First-principles data

formula	symmetry	system	measured	method	remark	result
CuIn₂Se₃Br	No. 1	+2% uniaxial strain along [100], other dimensions held	-	MACE-MPA-0 (machine-learned potential)	-	strain-induced change in total energy 1.049 meV per atom; uniaxial stress (+ tensile, − compressive) 0.570 GPa
Zr₃Mo₃GaSn	No. 146	at 9 GPa	-	RPBE	-	density of states within about 0.2 eV of the Fermi energy 1.055 states/eV per atom
MgZnSSe	No. 160	-	-	PET-MAD-S 1.6 (machine-learned potential)	-	volume 18.4 Å3/atom
Ti₂TaWN₄	No. 156	+3% biaxial strain in the (0001) plane, other dimensions held	-	PBEsol	-	average nearest-neighbour interatomic distance 2.171 angstrom; minimum first-shell distance around N 2.153 angstrom; longest N–neighbour distance in the first coordination sphere 2.267 angstrom
GeSiO4	Cmmm	-	-	PBE+D3	-	electron effective mass m* 0.31 mₑ
CaMgNH	I41md	+1.5% biaxial strain in the (100) plane	-	GW (G₀W₀@PBE)	-	theoretical bandgap 2.54 eV
M'-YTaO4	P2/c	-1.2% biaxial strain in the (001) plane	unstrained YTaO4 (P2/c): volume = 12.21 Å³/atom (diffraction)	PBEsol	-	volume 11.9 Å3/atom
K₂SnGeI₆	No. 6	-	-	r²SCAN	-	theoretical bandgap 2.23 eV
TaSbI	No. 156	-	-	rev-vdW-DF2	-	density of states within about 0.2 eV of the Fermi energy 0.723 states/eV per atom; mean magnitude of the group velocity on the Fermi surface 4.147 10⁵ m/s
In₂AlN₃	No. 44	-	-	PBEsol	-	electron effective mass m* 0.09 mₑ
MnSiN2	Pna21	-	-	PBE+U	-	largest single-site spin moment (m_max) 4.457 μB
Rb₂CuBiF₆	No. 123	-	-	PBEsol	-	E_f -2.17 eV/atom
Ge₂BiInS₅	No. 156	-	-	rVV10	-	VRH shear modulus G 15.36 GPa; polycrystalline Young's modulus (Hill) 41.02 GPa; second-order elastic constant C11 77.86 GPa; second-order elastic constant C12 49.43 GPa; second-order elastic constant C13 26.07 GPa; second-order elastic constant C33 44.19 GPa
hexagonal FeNiGe	-	+2.4% biaxial strain in the (11-20) plane	unstrained FeNiGe (P63/mmc): a = 4.02, c = 5.08 Å (powder XRD)	PBE	-	unit-cell edge length a 4.127 angstrom; cell parameter along the c axis 5.226 angstrom; density ρ 8.282 g/cm^3; average nearest-neighbour interatomic distance 2.433 angstrom; minimum first-shell distance around Ni 2.344 angstrom; longest Ni–neighbour distance in the first coordination sphere 2.740 angstrom
Li2TaNbO6	R-3	-4.5% biaxial strain in the (0001) plane	-	mBJ	-	theoretical bandgap 3.86 eV
TaWAl₆	No. 123	-	-	PBE	-	density of states within about 0.2 eV of the Fermi energy 0.430 states/eV per atom
Ag₃Zn₃CdSn	No. 25	-	-	r²SCAN	doubtful: the k-mesh, or the interpolation on it, may be too coarse	density of states within about 0.2 eV of the Fermi energy 0.288 states/eV per atom
PbCdSb₄O₁₂	No. 162	-	-	SevenNet-l3i5 (machine-learned potential)	without LO-TO splitting	highest phonon wavenumber at q = 0 (without LO–TO splitting) 640 cm-1
Mg2TlAl	F-43m	-	-	PBEsol	doubtful	mean magnitude of the group velocity on the Fermi surface 9.198 10⁵ m/s
In₂AuGaP₄	No. 25	+1.2% biaxial strain in the (100) plane	-	PET-MAD-S 1.6 (machine-learned potential)	-	strain-induced change in total energy 2.182 meV per atom; mean in-plane stress (negative in compression) 1.256 GPa
ordered Si₀.₅Ge₀.₅	No. 194	+1.2% uniaxial strain along [11-20]	-	GFN1-xTB (tight binding)	-	volume 23.3 Å3/atom
Pb₂HgI₆	No. 156	-	-	rev-vdW-DF2	-	density ρ 6.262 g/cm^3; average nearest-neighbour interatomic distance 3.186 angstrom; unit-cell edge length a 4.473 angstrom; cell parameter along the c axis 21.07 angstrom; average distance from the Hg site to its 6 nearest neighbors 3.085 angstrom
Li3PS4	I-42m	-	-	PBEsol	doubtful: it includes the strain energy of another functional's geometry	E_f -0.94 eV/atom
Ti₃Ni₃SiGe₂	No. 189	-	-	PBE	-	theoretical bandgap 0.00 eV
MgSnO₂	No. 31	-	-	r2SCAN+rVV10	doubtful: it includes the strain energy of another functional's geometry	E_f -1.89 eV/atom
HfGeO₄	No. 65	+3% biaxial strain in the (001) plane	-	LDA	-	unit-cell edge length a 6.648 angstrom; lattice parameter b 6.773 angstrom; cell parameter along the c axis 2.971 angstrom; density ρ 7.822 g/cm^3; average nearest-neighbour interatomic distance 1.954 angstrom; minimum first-shell distance around O 1.937 angstrom
TaNbN2	P-6m2	-	-	PET-OMAD-S (machine-learned potential)	-	VRH shear modulus G 193.5 GPa; polycrystalline Young's modulus (Hill) 479.6 GPa; second-order elastic constant C11 539.1 GPa; second-order elastic constant C12 177.5 GPa; second-order elastic constant C13 159.9 GPa; second-order elastic constant C33 695.8 GPa
W₃Ag	No. 10	-	-	PBE	-	minimum first-shell distance around Ag 2.701 angstrom; longest Ag–neighbour distance in the first coordination sphere 3.258 angstrom
Ta₃Mo₂C₅	No. 71	-1% biaxial strain in the (100) plane	-	PBE	-	unit-cell edge length a 3.146 angstrom; lattice parameter b 4.393 angstrom; cell parameter along the c axis 15.58 angstrom; density ρ 12.26 g/cm^3; average nearest-neighbour interatomic distance 2.196 angstrom; minimum first-shell distance around Ta 2.196 angstrom
TaHfN₂	No. 123	-	-	LDA	-	density ρ 15.09 g/cm^3; average nearest-neighbour interatomic distance 2.199 angstrom; unit-cell edge length a 3.114 angstrom; cell parameter along the c axis 4.398 angstrom; average distance from the Hf site to its 6 nearest neighbors 2.201 angstrom
Li2TaAsO6	R3	+2.4% biaxial strain in the (0001) plane	-	PW91	-	hole conductivity effective mass (directional harmonic mean) 3.211 mₑ
La₂YLuO₆	No. 6	-	-	PBEsol	-	E_f -3.70 eV/atom